Simulation summary

Task: estimate the r²SCAN result for CuLiK2Cl6 (P21/c, monoclinic).
Answer: r2SCAN band gap without spin-orbit coupling 0.59 eV

Q: What does r²SCAN give for Be2TlK3F8 (P-3m1, trigonal)?
A: The r2SCAN band gap without spin-orbit coupling is 4.98 eV.

Experimentally, ZnSr2O2Cl2 (I4/mmm) has a band gap of 3.66 eV (powder, 295 K, diffuse reflectance).
Q: What does r²SCAN give for ZnSr2O2Cl2 (I4/mmm, tetragonal)?
A: The r2SCAN band gap without spin-orbit coupling is 2.35 eV.

Q: What does r²SCAN give for RbAgN2O6 (P21/c, monoclinic)?
A: The r2SCAN band gap without spin-orbit coupling is 2.91 eV.

Q: What does r²SCAN give for Cs3NaRe6(CN)6S8 (Pmna)?
A: The r2SCAN band gap without spin-orbit coupling is 2.35 eV.

In experiments on CdTe (F-43m), the band gap is 1.4 eV (zincblende).
Q: What does r²SCAN give for zinc-blende CdTe (F-43m)?
A: The r2SCAN band gap without spin-orbit coupling is 1.22 eV.

Task: estimate the r²SCAN result for C2H2F3KO4S (P21/c, monoclinic).
Answer: r2SCAN band gap without spin-orbit coupling 6.62 eV

Experimentally, Mg2SiO4 (forsterite, Pnma) has a band gap of 8.8 eV.
Task: estimate the r²SCAN result for Mg2SiO4 (Cmc21).
Answer: r2SCAN band gap without spin-orbit coupling 5.75 eV

Q: What does r²SCAN give for C29H35NO6 (P1, triclinic)?
A: The r2SCAN band gap without spin-orbit coupling is 3.40 eV.

Q: What does r²SCAN give for ScY2Tl3S6 (C2/m, monoclinic)?
A: The r2SCAN band gap without spin-orbit coupling is 1.52 eV.

Task: estimate the r²SCAN result for HgCaK2Br6 (R3, rhombohedral).
Answer: r2SCAN band gap without spin-orbit coupling 2.62 eV

Task: estimate the r²SCAN result for Na2CsTeCl (Cmcm, orthorhombic).
Answer: r2SCAN band gap without spin-orbit coupling 2.95 eV

Q: What does r²SCAN give for AgTl2LiS4 (I-4, tetragonal)?
A: The r2SCAN band gap without spin-orbit coupling is 0.68 eV.

Task: estimate the r²SCAN result for ordered Mg0.25Cd0.75Te (P-43m, cubic).
Answer: r2SCAN band gap without spin-orbit coupling 1.67 eV

Task: estimate the r²SCAN result for Li2Fr2P2S6 (C2/m, monoclinic).
Answer: r2SCAN band gap without spin-orbit coupling 3.03 eV

Q: What does r²SCAN give for AgKSeCl6 (P312, trigonal)?
A: The r2SCAN band gap without spin-orbit coupling is 2.14 eV.